Calculated properties

In the lab, Cs4Au6S5 (P31m) shows a = 10.243, c = 5.29 Å (diffraction). We ran DFT-PBEsol on Cs₄Au₆S₅ [P31m, #157] and found that its lattice parameter a is 10.24 Å and its c-axis length is 5.325 Å.
When V(C)⁰ in HfTaC₂ [R-3m, #166] (28-atom cell, from the pure elements) is calculated with MACE-MPA-0 (machine-learned potential), the formation enthalpy is 1.23 eV.
We ran PW91 on the (110) surface of Ni₂GeSi [Pmm2, #25] (9.1 Å film) (remark: doubtful: it includes the strain energy of another functional's geometry) and found that its surface energy γ is 0.71 J/m².
When the (100) surface of TaW [Cmmm, #65] (6.5 Å film) is calculated with DFT-PBE, the E_vac − EF is 4.02 eV.
When YGa4AlN6 [Cm] is calculated with PBE0@PBE, the computed width of the largest electronic gap close to EF is 4.080 eV and the computed E_LUMO − E_HOMO is 4.080 eV.
In experiments on InAs0.50Sb0.50 (alloy, zinc blende, F-43m), the band gap is 0.11 eV (film, 5 K, magneto-infrared transmission). When the (010) surface of In₂SbAs [Cm, #8] (6.7 Å film) is calculated with DFT-PBEsol, the computed Eg is 0.22 eV.
Measurements on HfO2 (phase not stated) find an electron affinity of 2.5 eV. When the (100) surface of HfO2 [P42/nmc] (8.8 Å film) is calculated with DFT (LDA), the conduction band minimum below the vacuum level is 2.14 eV.
We ran DFT-r2SCAN on the (010) surface of beta-NaFeO2-type MgSiN₂ (6.5 Å film) and found that its average nearest-neighbor distance is 1.767 Å, its distance between the top and bottom atomic planes of the slab is 5.244 Å and its shortest interatomic contact is 1.635 Å.
We ran SCAN on FeNiTlS2 [I-4m2] (remark: not the ground state) and found that its computed Eg is 0.00 eV.
We ran DFT-PBE on Ni(Zn) in Be₄PdZn [F-43m, #216] (1 in 4) and found that its lattice parameter a is 6.155 Å, its average distance from the dopant site to its 16 nearest neighbors is 2.542 Å and its relative change in volume per atom is -1.504 %.
When TaNbP₂ [Pmm2, #25] is calculated with DFT-PBEsol, the bulk modulus B is 211 GPa.
When LaSc₂RuO₆ [R3, #146] is calculated with DFT-PBEsol, the largest atomic spin magnetic moment is 0.591 μ_B.